Task: estimate the DFT-PBEsol result for a (1 0 0)-oriented Ba2HgPSb surface in P21/m, No. 11 (7.6-Å-thick slab).
Answer: calculated Eg (direct) 0.404 eV

Q: What does hybrid DFT (HSE06) give for a 2D sheet of germanium monoxide in Pmn21, No. 31 (4-layer)?
A: The calculated Eg (direct) is 2.556 eV.

Q: What does hybrid DFT (HSE06) give for the (010) surface of CdHg2Zn2Se5 in Imm2 (8.3 Å film)?
A: The calculated Eg (direct) is 1.668 eV.

Q: What does MS-PBEl give for RbSr2TaO5 in Immm, No. 71?
A: The calculated Eg (direct) is 3.801 eV.

Q: What does HISS give for a (1 0 0)-oriented MgCd4Se5 surface in I-4, No. 82 (4.8-Å-thick slab)?
A: The calculated Eg (direct) is 2.883 eV.

Q: What does TASK give for the (010) surface of Mg2Cd2S3Se in Cm (10.3 Å film)?
A: The calculated Eg (direct) is 3.812 eV.

Task: estimate the hybrid DFT (HSE06) result for a (1 0 0)-oriented Cs2HgClBr3 surface in Immm, No. 71 (10.9-Å-thick slab).
Answer: calculated Eg (direct) 3.106 eV

Task: estimate the hybrid DFT (HSE06) result for a (11-20)-oriented CsICl6 surface in R-3m, No. 166 (20.0-Å-thick slab).
Answer: calculated Eg (direct) 3.095 eV

In experiments on bulk Ga2O3 (α (corundum), R-3c), the smallest direct gap is 5.3 eV.
Q: What does hybrid DFT (HSE06) give for a (11-20)-oriented α-gallium oxide surface in R-3c, No. 167 (7.5-Å-thick slab)?
A: The calculated Eg (direct) is 3.352 eV.

Q: What does HSE12 give for a (11-20)-oriented KCd2Zn2As3 surface in R-3m, No. 166 (8.4-Å-thick slab)?
A: The calculated Eg (direct) is 1.375 eV.

Q: What does HISS give for Pb5Se2Te3 in Immm?
A: The calculated Eg (direct) is 1.042 eV.

When bulk Ga0.5In0.5As (alloy, F-43m) is measured, the band gap is 0.75 eV.
Q: What does sX-LDA give for the (110) surface of GaInAs2 in Pmc21 (10.7 Å film)?
A: The calculated Eg (direct) is 1.140 eV.

Q: What does DFT (r2SCAN) give for a (1 1 0)-oriented NaAg2Cl3 surface in I4/mmm, No. 139 (11.0-Å-thick slab)?
A: The calculated Eg (direct) is 2.596 eV.

Task: estimate the HISS result for a (10-11)-oriented Na2ThAs2 surface in P-3m1, No. 164 (6.9-Å-thick slab).
Answer: calculated Eg (direct) 1.003 eV

Task: estimate the optB88-vdW result for the (100) surface of KCdAs in P4/nmm (11.3 Å film).
Answer: calculated Eg (direct) 0.215 eV

Q: What does rSCAN give for W2S3Se in P21/m, No. 11?
A: The calculated Eg (direct) is 1.603 eV.

Task: estimate the HISS+SOC result for a (0 1 0)-oriented Ag2SiTe3 surface in Cc, No. 9 (6.6-Å-thick slab).
Answer: calculated Eg (direct) 0.816 eV

Task: estimate the HISS result for SrBi2O6 in P63/mcm, No. 193.
Answer: calculated Eg (direct) 3.494 eV

Q: What does r2SCAN-L give for BeP2 in C2/c?
A: The calculated Eg (direct) is 1.167 eV.

Q: What does DFT (r2SCAN) give for a (110) film of MgSbSe2Br (about 11 Å thick (on the ordered crystal's own axes), with I for the outermost Br)?
A: The calculated Eg (direct) is 1.981 eV.

Q: What does HSE12 give for a (1 0 0)-oriented FrAgS surface in Cmcm, No. 63 (10.7-Å-thick slab)?
A: The calculated Eg (direct) is 2.934 eV.

Q: What does hybrid DFT (HSE06) give for a (0 0 1)-oriented MgTl2Cl4 surface in C2/m, No. 12 (15.1-Å-thick slab)?
A: The calculated Eg (direct) is 4.691 eV.

Q: What does hybrid DFT (HSE06) give for a (0 1 0)-oriented MgCdZn2Se4 surface in Cm, No. 8 (6.2-Å-thick slab)?
A: The calculated Eg (direct) is 2.881 eV.

Q: What does r2SCAN+rVV10 give for SrYAgSSe2 in Cmcm, No. 63?
A: The calculated Eg (direct) is 2.142 eV.

Experiment gives MgTe (F-43m) a band gap of 3.5 eV (quoted in the Experimental column of Table 1).
Task: estimate the GW (G0W0 from r2SCAN) result for magnesium telluride in R-3m, No. 166.
Answer: calculated Eg (direct) 3.605 eV

Task: estimate the hybrid DFT (HSE06) result for Cs2TiClBr5 in I4mm, No. 107.
Answer: calculated Eg (direct) 2.825 eV

Q: What does HSEsol give for a 2D sheet of MgMn2O8 in P-3m1, No. 164 (2-layer)?
A: The calculated Eg (direct) is 2.915 eV and the hole eff. mass (directional harmonic avg.) is 1.907 mₑ.

Task: estimate the HISS result for a (1 0 0)-oriented AcZnPO surface in P4/nmm, No. 129 (6.1-Å-thick slab).
Answer: calculated Eg (direct) 1.662 eV

Task: estimate the hybrid DFT (HSE06) result for a (0 1 0)-oriented CsAsH surface in C2/m, No. 12 (5.6-Å-thick slab).
Answer: calculated Eg (direct) 1.250 eV

Task: estimate the hybrid DFT (HSE06) result for InGa4P5 in R3m, No. 160.
Answer: calculated Eg (direct) 2.011 eV

Q: What does SCAN give for a (11-20)-oriented Mg2SeTe surface in R-3m, No. 166 (8.0-Å-thick slab)?
A: The calculated Eg (direct) is 1.642 eV.

Task: estimate the PBEsol+SOC result for the (100) surface of Hg2ZnS3 in Cmc21 (6.0 Å film).
Answer: calculated Eg (direct) 1.528 eV